Compound  Symmetry  Case  Theory  Remark  Result  measured
Ga2AlAs3  R3  In incorporated on the Al sublattice (site 2 of 2), on 1 of 4 sublattice sites  r2SCAN  -  cell length a 6.966 angstrom; unit cell dimension c 19.89 angstrom; mean dopant-site bond length (CN = 4) 2.605 angstrom; change in cell volume per atom 1.855 %  -
CaSb  P-62m  Si substituting for Sb (site 2 of 2), 1 in 18  r2SCAN  -  cell length a 8.354 angstrom; unit cell dimension c 6.427 angstrom; mean dopant-site bond length (CN = 8) 3.153 angstrom; change in cell volume per atom -0.900 %  -
Ti6Co5Cu  Immm  Pt incorporated on the Co sublattice (site 2 of 3), on 1 of 10 sublattice sites  r2SCAN  -  cell length a 4.267 angstrom; unit cell dimension b 6.031 angstrom; unit cell dimension c 12.82 angstrom; mean dopant-site bond length (CN = 8) 2.680 angstrom; change in cell volume per atom 1.587 %  -
orthorhombic Cu2GeSe3  -  B incorporated on the Ge sublattice, on 1 of 5 sublattice sites  r2SCAN  -  cell length a 3.873 angstrom; unit cell dimension b 11.61 angstrom; unit cell dimension c 5.552 angstrom; mean dopant-site bond length (CN = 4) 2.117 angstrom; change in cell volume per atom -3.594 %  -
NbVF6  Fm-3m  -  r2SCAN  not the ground state  cell length a 8.043 angstrom  -
CdHgZnSe3  P1  -  r2SCAN  -  cell length a 4.212 angstrom; unit cell dimension b 6.934 angstrom; unit cell dimension c 11.27 angstrom  -
BaHfAs2  C2/m  -  r2SCAN  -  cell length a 7.067 angstrom; unit cell dimension b 4.081 angstrom; unit cell dimension c 7.748 angstrom; crystallographic density D_x 7.266 g/cm³; nearest-neighbor distance averaged over all atoms 2.888 angstrom; mean interatomic distance between arsenic and its 3 nearest neighbouring atoms 2.769 angstrom  -
Mg4CdZnS6  P2/m  -  r2SCAN  -  cell length a 6.415 angstrom; unit cell dimension b 3.698 angstrom; unit cell dimension c 9.045 angstrom  -
Ti3W3Al2C4  P3m1  Mo incorporated on the Ti sublattice (site 3 of 3), 11.1% Mo doping  r2SCAN  -  cell length a 3.016 angstrom; unit cell dimension c 18.80 angstrom; mean dopant-site bond length (CN = 6) 2.180 angstrom; change in cell volume per atom -0.146 %  -
Sn2GeSi9  P1  -  r2SCAN  -  cell length a 3.984 angstrom; unit cell dimension b 6.926 angstrom; unit cell dimension c 10.55 angstrom  -
Al3BN2P2  P-4m2  -  r2SCAN  -  cell length a 3.322 angstrom; unit cell dimension c 9.336 angstrom  -
Ba2SrTeO6  R-3  Ag incorporated on the Sr sublattice, on 1 of 4 sublattice sites  r2SCAN  -  cell length a 6.082 angstrom; unit cell dimension c 14.66 angstrom; mean dopant-site bond length (CN = 6) 2.352 angstrom; change in cell volume per atom -1.589 %  -
BaPd2AsBi  Fmmm  -  r2SCAN  -  cell length a 6.672 angstrom; unit cell dimension b 6.673 angstrom; unit cell dimension c 21.62 angstrom; crystallographic density D_x 8.752 g/cm³; nearest-neighbor distance averaged over all atoms 2.850 angstrom; mean interatomic distance between bismuth and its 6 nearest neighbouring atoms 2.891 angstrom  -
δ′-NbN  -  Sn incorporated on the Nb sublattice, on 1 of 18 sublattice sites  r2SCAN  -  cell length a 2.979 angstrom; unit cell dimension c 5.631 angstrom; mean dopant-site bond length (CN = 6) 2.362 angstrom; change in cell volume per atom 1.513 %  -
Pb5TeSe4  P-1  -  HSE06  -  cell length a 4.411 angstrom; unit cell dimension b 7.637 angstrom; unit cell dimension c 9.871 angstrom; crystallographic density D_x 8.093 g/cm³; nearest-neighbor distance averaged over all atoms 3.083 angstrom; mean interatomic distance between tellurium and its 6 nearest neighbouring atoms 3.210 angstrom  -
MAX-phase Ta2GaC  -  Co incorporated on the Ta sublattice, on 1 of 16 sublattice sites  r2SCAN  -  cell length a 3.112 angstrom; unit cell dimension c 13.36 angstrom; mean dopant-site bond length (CN = 3) 2.056 angstrom; change in cell volume per atom -1.151 %  -
Y5Zn2Bi  I4/mcm  In substituting for Zn, 1 in 8  r2SCAN  -  cell length a 8.176 angstrom; unit cell dimension c 12.98 angstrom; mean dopant-site bond length (CN = 9) 3.149 angstrom; change in cell volume per atom 1.087 %  -
Ba2CdPoO6  Fm-3m  P incorporated on the Po sublattice, on 1 of 4 sublattice sites  r2SCAN  -  cell length a 8.441 angstrom; mean dopant-site bond length (CN = 6) 1.738 angstrom; change in cell volume per atom -3.420 %  -
Co2NiCu  I-4m2  -  PBEsol  -  cell length a 3.511 angstrom; unit cell dimension c 6.895 angstrom; crystallographic density D_x 9.384 g/cm³; nearest-neighbor distance averaged over all atoms 2.460 angstrom; shortest interatomic contact 2.460 angstrom  -
PrZn3P3  P6_3/mmc  -  PBEsol  -  cell length a 3.979 angstrom; unit cell dimension c 19.52 angstrom  a = 4.04, c = 19.979 Å (single crystal, single-crystal X-ray diffraction)
Ge2PtSe2Te2  C2/m  -  HSE06+D3  -  cell length a 11.32 angstrom; unit cell dimension b 3.803 angstrom; unit cell dimension c 9.248 angstrom; crystallographic density D_x 6.972 g/cm³; nearest-neighbor distance averaged over all atoms 2.507 angstrom; β (conventional cell) 115.6 deg  -
AuCu2Zn  Pmmm  Co incorporated on the Cu sublattice, on 1 of 16 sublattice sites  r2SCAN  -  cell length a 2.762 angstrom; unit cell dimension b 3.585 angstrom; unit cell dimension c 5.486 angstrom; mean dopant-site bond length (CN = 12) 2.684 angstrom; change in cell volume per atom 0.105 %  -
GdTaO4  P2/c  Mo incorporated on the Ta sublattice, 25% Mo doping  PBEsol  -  cell length a 5.143 angstrom; unit cell dimension b 5.472 angstrom; unit cell dimension c 5.320 angstrom; mean dopant-site bond length (CN = 6) 2.005 angstrom; change in cell volume per atom -0.340 %  -
Cd2Zn2SSe3  P3m1  Br incorporated on the Se sublattice (next to 4 Zn), on 1 of 12 sublattice sites  r2SCAN  -  cell length a 4.148 angstrom; unit cell dimension c 13.66 angstrom; mean dopant-site bond length (CN = 4) 2.740 angstrom; change in cell volume per atom 2.304 %  -